Calculated properties

We ran DFT-LDA on a sheet of orthorhombic Ge1 S2 Sn1 (space group Pmc21) (2L) (remark: doubtful) and found that its ionization potential (IP) is 5.21 eV. When the (110) surface of cubic Nb1 Ni1 Si1 (space group F-43m) (7.9 Å slab) is calculated with GGA-PBEsol, the surface energy γ is 2.04 J/m^2. When monoclinic Se6 Sn2 Ti1 (space group C2/m) is calculated with PBE+D3(BJ), the mean atomic volume is 24.0 Å^3/atom. When an O dopant on a N site in wurtzite GaN (1 in every 18 substituted) is calculated with GGA-PBE, the lattice parameter along the a axis is 3.231 Å, the c lattice constant is 5.274 Å, the mean distance between the dopant and its 4 nearest neighbours is 2.054 Å and the relative change in mean atomic volume is 1.584 %. When Li2CuMo2O8 (space group P-1) is calculated with r²SCAN, the net magnetic moment μ is 0.08 Bohr magnetons per atom. We ran GGA-PBE on cubic Ca1 Cr4 S8 Zn1 (space group F-43m) and found that its computed electronic band gap is 1.00 eV. When Ga2TeSe (space group R3m) (under -1.2% of biaxial strain in the (0001) plane (on the ordered crystal's own axes)) is calculated with LDA (VWN), the computed maximum gap around the Fermi energy is 0.352 eV and the computed E_LUMO − E_HOMO is 0.352 eV. As measured, GaTe0.5Se0.5 (alloy, monoclinic, C2/m) has a band gap of 1.8 eV (nanostructure, photoluminescence). When orthorhombic Mo1 Te4 W1 (space group Pmn21) is calculated with DFT-LDA (remark: doubtful: it includes the strain energy of another functional's geometry), the enthalpy of formation is -0.12 eV atom⁻¹.